Simulation summary

| compound | space group | system | functional | remark | result | observed |
|---|---|---|---|---|---|---|
| Cu2MoO4 | P2/c | temperature: 900, bands: hse06, doping: 19 | r2SCAN's bands fitted to HSE06's (with spin-orbit coupling) | - | HSE06+SOC band gap of the bands used (negative for band overlap) 2.13 eV | - |
| trigonal SbS | #164 | - | Boltzmann transport in two models of scattering (r2SCAN's bands fitted to HSE06's, with spin-orbit coupling) | - | two-signed Seebeck coefficient S (T = 300 K) 0.0 μV/K | - |
| tetragonal strontium dioxide | #139 | - | r²SCAN | - | magnetization M 0.00 Bohr magnetons per atom | - |
| cubic In₂GaO₄ | #227 | - | r²SCAN | - | magnetization M 0.00 Bohr magnetons per atom | - |
| monoclinic ordered Cs₂Te₁.₅S₁.₅ | #4 | - | r2SCAN+rVV10 | - | formation energy per atom -1.00 eV/atom | - |
| triclinic C₁₆H₂₀B₂N₂ | #2 | - | r2SCAN+D4 | - | formation energy per atom 0.00 eV/atom | - |
| orthorhombic Li₂ZnAl₂(CN₂)₅ | #21 | (501) surface plane | r²SCAN | - | valence band maximum below the vacuum level 4.54 eV | - |
| SrSe2 | P63/mmc | - | r2SCAN, without spin-orbit coupling, averaged at 300 K, over all directions | - | avg. m_h* 1.65 mₑ | - |
| Al4B6O15 | R3 | - | a learned potential, quasi-harmonic to first order, on a structure that the potential relaxed and DFT didn't | - | axial thermal expansivity (1/c)(dc/dT) at room temperature from an ML potential 0.1 ppm/°C | - |
| orthorhombic MgBe₂S₃ | #44 | - | HSE | - | magnetization M 0.00 Bohr magnetons per atom | - |
| rhombohedral GeSbTe₃ | #148 | - | HSE | - | calculated VBM–CBM gap 0.73 eV | - |
| monoclinic Gd₃ScO₆ | #14 | - | r²SCAN | - | D_calc 7.45 g/cc; decomposition energy ΔE_d (compound minus competing phases) 69 meV/atom; cohesive energy E_c 7.01 eV/atom | - |
| tetragonal HgZnSiO₄ | #82 | - | r²SCAN | - | volume per atom 14.1 Å^3/atom | - |
| tetragonal Li₂Ti₃Pd₂AuIn₃ | #119 | (211) surface plane | r²SCAN | may be polar | surface energy γ 1.57 J/m2 | - |
| tetragonal Ba₅Zr₂Ti₂WN₁₀ | #75 | - | r2SCAN+rVV10 | - | magnetization M 0.00 Bohr magnetons per atom | - |
| orthorhombic Y₂GaSbO₇ | #74 | wavelength: 248, thickness: 2000, diameter: 50, bias: 3, gap: HSE06, bands: semilocal | a photodiode's simulation (drift-diffusion, with HSE06's gap and AMSET on r2SCAN's bands) | - | photodiode f_3dB 2.97 GHz; quantum efficiency under 248 nm illumination 97 %; bandwidth-efficiency product (BEP) 2.88 GHz; saturation photocurrent per unit area 713.4 A/cm² | - |
| hexagonal elemental lead | #194 | - | r²SCAN | - | magnetization M 0.00 Bohr magnetons per atom | - |
| rhombohedral Cu₂VTe₂ | #166 | - | HSE06+D3 | - | formation energy per atom -0.46 eV/atom | - |
| hexagonal Mn₃N | #182 | (11-22) surface plane | r²SCAN | - | surface energy γ 1.59 J/m2 | - |
| trigonal Mg₈Ni₃O₁₂ | #151 | temperature: 300 | Boltzmann equation in PET-OMat, on a structure that the potential relaxed and DFT didn't | - | mean lattice thermal conductivity κ_L at room temperature (BTE, machine learning potential) 5.05 W/mK; MLIP-BTE lattice thermal conductivity κ_L in the best-conducting direction at room temperature 5.94 W/mK; κ_L along the lowest-κ direction at room temperature (MLIP, BTE) 3.28 W/mK; ratio of maximum to minimum directional lattice thermal conductivity at room temperature from the Boltzmann transport equation with a machine learning interatomic potential 1.81; average lattice thermal conductivity without isotope scattering at room temperature from the Boltzmann transport equation with a machine-learned interatomic potential 5.09 W/mK; mean relative phonon linewidth at room temperature (BTE, machine-learning potential) 2.17 % | - |
| tetragonal gallium mononitride | #129 | - | r2SCAN+rVV10, averaged at 300 K | - | avg. m_h* 1.18 mₑ | GaN (zincblende, wurtzite): hole mass 0.6 m_e (300 K) |
| tetragonal NbMoN | #109 | spin-orbit: if heavy | anisotropic Eliashberg theory in r2SCAN | - | superconducting transition temperature from anisotropic Eliashberg theory in r2SCAN, including any correction for spin-orbit coupling 3.5 K | - |
| tetragonal Ga₂Ge₂As | #141 | - | r²SCAN | - | D_calc 5.20 g/cc; decomposition energy ΔE_d (compound minus competing phases) 52 meV/atom; cohesive energy E_c 3.39 eV/atom; electronic DOS g(E_F) 0.35 per eV per atom | - |
| monoclinic Y₂MnO₅ | #12 | - | r2SCAN, from the elastic constants | - | longitudinal elastic wave velocity of the polycrystalline aggregate 6.88 km s⁻¹; polycrystalline transverse sound velocity 3.60 km s⁻¹; elastic Debye temperature 506 K | - |
| Cs6AuCd | Amm2 | (010) surface | r2SCAN+rVV10 | - | work function φ 2.06 eV | - |
| trigonal tellurium(IV) oxide | #154 | - | HSE | - | calculated minimum vertical gap between the valence and conduction bands 3.85 eV | TeO2 (alpha-TeO2 (paratellurite), P41212): smallest direct gap 3.79 eV (powder, diffuse reflectance spectroscopy) |
| cubic Ni₄CoGeO₈ | #216 | - | r2SCAN+U | - | highest magnetic moment on any atom 2.91 μ_B; volume magnetization μ_0M 0.25 T; FM stabilisation energy against the most favourable competing order -157 meV per magnetic atom | - |
| orthorhombic bismuth zirconate | #19 | - | r²SCAN | - | calculated minimum vertical gap between the valence and conduction bands 3.27 eV; calculated E_g (with SOC) 2.92 eV | Bi2Zr2O7 (defect fluorite, Fm-3m): band gap 2.27 eV (powder, UV-Vis-NIR diffuse reflectance) |
| orthorhombic AgGa₃SbAsS₂ | #26 | - | HSE | - | calculated minimum vertical gap between the valence and conduction bands 0.62 eV; calculated E_g (with SOC) 0.59 eV; D_calc 5.02 g/cc; decomposition energy ΔE_d (compound minus competing phases) 46 meV/atom | - |
| rhombohedral MgMo₆O₁₂ | #148 | - | r²SCAN | - | G-modulus 77 GPa; Young's modulus 190 GPa | - |
| Gd3BiTi4O14 | P21 | - | r2SCAN+U | the magnetic order is undecided | highest magnetic moment on any atom 6.89 μ_B; volume magnetization μ_0M 0.31 T | - |
| tetragonal germanium ditelluride | #122 | (001) surface plane | r2SCAN+rVV10 | - | surface energy γ 0.38 J/m2 | - |